Simulation summary

[PET-OMAD-S+D3(BJ) (machine-learned potential)] trigonal BiI3 (P-31m): volume = 38 A^3/atom [observed: BiI3 (R-3): volume 42.23 Å³/atom (diffraction)]
[PBEsol] CsCl-type ZrRh: volume = 17 A^3/atom [observed: volume 17.89 Å³/atom (diffraction)]
[PBE+D3(BJ)] rhombohedral ScSbSeTe2 (R3m): volume = 28 A^3/atom
[PET-OMat-S (machine-learned potential)] hexagonal ScYO3 (P63/mmc), P = 9 GPa: volume = 13 A^3/atom
[MACE-MPA-0 (machine-learned potential)] trigonal Nb3CN2 (P-3m1): volume = 11 A^3/atom
[PW91] rhombohedral PbMgSSe (R3m), P = 2 GPa: volume = 27 A^3/atom
[PBEsol] monoclinic Mo3CrN4 (C2/m), uniaxially strained by +1% along [0001]: volume = 9 A^3/atom
[PBEsol] Bi-IV, ε_biax = -0.8% in the (001) plane: volume = 31 A^3/atom [observed: unstrained Bi (R-3m): volume 35.38 Å³/atom (diffraction)]
[PET-MAD-S 1.6 (machine-learned potential)] cubic WS3 (Pm-3m): volume = 25 A^3/atom
[PBE] Zn2Sn2C3 (R3m): volume = 15 A^3/atom
[MACE-MPA-0+D3(BJ) (machine-learned potential)] orthorhombic Ge2CO6 (C222): volume = 13 A^3/atom
[SevenNet-l3i5 (machine-learned potential)] rhombohedral ScLaBiFeO6 (R3), uniaxially strained by +0.75% along [0001] (remark: not the ground state): volume = 13 A^3/atom